Simulation summary

rhombohedral HfSTe (space group No. 160); DFT-PBEsol; V/N: 25.2 Å3/atom
HfTiO4 (space group Pnc2), -1.2% biaxial strain in the (001) plane; DFT-PBE; V/N: 11.5 Å3/atom
orthorhombic HfTiSi$_2$ (space group No. 65); DFT-PBE; V/N: 16.2 Å3/atom
Ag (space group Im-3m); DFT-PBE; V/N: 18.0 Å3/atom [expt.: Ag (Fm-3m): volume 17.06 Å³/atom (diffraction)]
Lu2CrAl3 (space group P63/mmc); DFT-PBE; V/N: 19.1 Å3/atom
CsCl-type RuSc; PET-OMAD-S (machine-learned potential); V/N: 15.8 Å3/atom [expt.: volume 16.43 Å³/atom (diffraction)]
wurtzite InAs (space group P63mc); r2SCAN+D3(BJ); V/N: 27.9 Å3/atom [expt.: InAs (F-43m): volume 27.79 Å³/atom (diffraction)]
hexagonal Cu$_4$InGe (space group No. 187); PET-MAD-S 1.6 (machine-learned potential); V/N: 14.1 Å3/atom
trigonal In$_5$GaSb$_6$ (space group No. 156); PET-OMat-S (machine-learned potential); V/N: 35.5 Å3/atom
HfZr3O8 (space group Amm2); DFT-r2SCAN; V/N: 11.2 Å3/atom
orthorhombic Pd$_3$Au$_3$Sn$_2$ (space group No. 25), under biaxial strain of -0.8% in the (001) plane; DFT-r2SCAN; V/N: 17.3 Å3/atom
monoclinic Ti$_3$NbO$_8$ (space group No. 10), under biaxial strain of -3% in the (100) plane; SevenNet-l3i5 (machine-learned potential); V/N: 10.8 Å3/atom
In5GaN6 (space group P31m); DFT (LDA); V/N: 14.4 Å3/atom
rhombohedral AgGa (space group No. 166); MACE-MPA-0 (machine-learned potential); V/N: 17.7 Å3/atom [expt.: AgGa (Pm-3m): volume 15.94 Å³/atom (diffraction)]
rhombohedral Cd$_2$TiGeO$_6$ (space group No. 146); AM05; V/N: 11.7 Å3/atom
Heusler VMn$_2$Al (space group No. 225); DFT-PBE (remark: doubtful); V/N: 12.3 Å3/atom
tetragonal Sr$_2$SbNbO$_6$ (space group No. 123); SevenNet-0 (machine-learned potential); V/N: 14.6 Å3/atom
InNaO (space group P4/mmm), -0.75% biaxial strain in the (001) plane; CHGNet 0.3.0 (machine-learned potential); V/N: 17.4 Å3/atom
orthorhombic InGaSe$_2$ (space group No. 23); DFT (LDA); V/N: 24.2 Å3/atom
monoclinic ZnCdIn$_4$Se$_8$ (space group No. 5), uniaxially strained by +1% along [001]; DFT-r2SCAN; V/N: 28.5 Å3/atom
monoclinic W$_2$CO (space group No. 9), at p = 4 GPa; DFT-r2SCAN; V/N: 10.4 Å3/atom
monoclinic CrPb$_2$O$_5$ (space group No. 12), uniaxially strained by +1.6% along [100]; DFT-r2SCAN; V/N: 16.4 Å3/atom [expt.: unstrained CrPb2O5 (C2/m): volume 16.03 Å³/atom (diffraction)]
B1 hafnium(IV) carbide; optB86b-vdW; V/N: 12.4 Å3/atom
Mg3Cd3Sb4 (space group P-42m); PET-MAD-S 1.6 (machine-learned potential); V/N: 29.9 Å3/atom